Simulation summary

1. InCrCN [P4/mmm], fixed InTiCN cell: PW91 N(E) within ~0.2 eV of EF 0.498 states/eV per atom, mean magnitude of the group velocity on the Fermi surface 3.767 10⁵ m/s, spin polarization near the Fermi level 64.19 %, largest single-site spin moment (m_max) 2.722 μB
2. ordered Ta0.125Nb0.875N [Pmm2]: GGA-PBEsol atomic volume 10 Å³/atom
3. PHF2 [P212121], -1.5% (001) biaxial strain: rev-vdW-DF2 strain energy per atom 0.508 meV atom⁻¹, mean in-plane stress (negative in compression) -0.378 GPa
4. beta-Li3VO4, P = 12 GPa: GGA-PBEsol (remark: doubtful) directionally averaged hole effective mass (harmonic mean) 1.900 mₑ
5. Ta2Ag [P-3m1]: MACE-MPA-0 (machine-learned potential) bulk modulus B0 128 GPa
6. ordered PdSi0.25Ge0.75 [I4mm]: MACE-MPA-0 (machine-learned potential) atomic volume 15 Å³/atom
7. L21 MnNi2Sb: rSCAN atomic volume 14 Å³/atom [measured: volume = 13.50 Å³/atom (diffraction)]
8. La2MoN2O2 [P-6m2]: LAK N(E) within ~0.2 eV of EF 0.121 states/eV per atom, largest single-site spin moment (m_max) 1.308 μB
9. ordered Sn0.375Si0.625 [Cmm2], ε_[100] = -2%, uniaxial: HSE06 theoretical lowest direct bandgap 0.204 eV
10. TiVF6Cl2 [Fm-3m]: GGA-PBE E_f -2.1 eV/atom
11. ordered Zr0.5Ti0.5O2 [P-4m2]: HSE06 theoretical lowest direct bandgap 3.940 eV [measured: Zr0.5Ti0.5O2 (alloy, Pbcn): band gap = 3.65 eV (diffuse reflectance at room temperature)]
12. ordered In0.5Ga0.5N [P3m1], P3m1 ordering, 38% unlike pairs: PET-OMat-S (machine-learned potential) atomic volume 14 Å³/atom
13. L10 NiCu [P4/mmm]: SevenNet-l3i5 (machine-learned potential) (remark: without LO-TO splitting) maximum zone-center phonon frequency (no LO-TO splitting) 264 cm^-1
14. Sc2InGaO6 [R3], +1.5% uniaxial strain along [1-100]: r²SCAN min. optical phonon freq. at Γ (imag. as negative) 152.8 cm^-1, average ε∞ 4.335, long-wavelength index of refraction (isotropic average) 2.082
15. simple cubic Sb, Pm-3m starting model: PET-OMAD-S (machine-learned potential) (remark: doubtful: it includes the strain energy of another functional's geometry) E − E(R-3m) 0.05 meV atom⁻¹
16. YScInN3 [P3m1]: r²SCAN Voigt–Reuss–Hill shear modulus 109.8 GPa, Hill-averaged Young's modulus 275.4 GPa, C11 361.4 GPa, C12 111.7 GPa, C13 93.64 GPa
17. K2MgF2Cl2 [I4/mmm]: r²SCAN+D3(BJ) theoretical lowest direct bandgap 5.977 eV
18. hexagonal close-packed Ni: MEAM (force field) Voigt–Reuss–Hill shear modulus 94.71 GPa, Hill-averaged Young's modulus 243.1 GPa, energy relative to the face-centred cubic (fcc) structure 20.68 meV atom⁻¹, Poisson's ratio νH in the Hill approximation 0.283, aggregate compressional wave velocity VP 5.930 km/s, aggregate shear-wave velocity VS 3.260 km/s [measured: Ni (Fm-3m): shear modulus = 76 GPa (typical value), Young's modulus = 207 GPa (bulk), Poisson's ratio = 0.312 (293 K, unmagnetised, soft), longitudinal speed of sound = 5.63 km/s (293 K, isotropic solid), transverse speed of sound = 3.15 km/s (298 K, isotropic average from elastic moduli)]
19. Zr2TiPdSi4 [Pm], -1.2% (001) biaxial strain: GGA-PBE N(E) within ~0.2 eV of EF 0.565 states/eV per atom, strain energy per atom 2.624 meV atom⁻¹, mean in-plane stress (negative in compression) -2.214 GPa
20. Cr3Fe3Bi2 [P-6m2]: MACE-MPA-0 (machine-learned potential) (remark: without LO-TO splitting) maximum zone-center phonon frequency (no LO-TO splitting) 171 cm^-1
21. 2H-NbSe2: LDA N(E) within ~0.2 eV of EF 0.965 states/eV per atom
22. Ca2TiPtO6 [C2/m], +1% (010) biaxial strain, out-of-plane dimension fixed: GGA-PBEsol directionally averaged hole effective mass (harmonic mean) 2.841 mₑ, strain energy per atom 2.528 meV atom⁻¹, mean in-plane stress (negative in compression) 4.064 GPa
23. Ta2O5 [Pmmn], +1% biaxial strain in the (001) plane, other dimensions held: PET-OMAD-S (machine-learned potential) (remark: doubtful) strain energy per atom 4.762 meV atom⁻¹, mean in-plane stress (negative in compression) 5.394 GPa
24. BaPbPI [Pmm2]: AM05 atomic volume 47 Å³/atom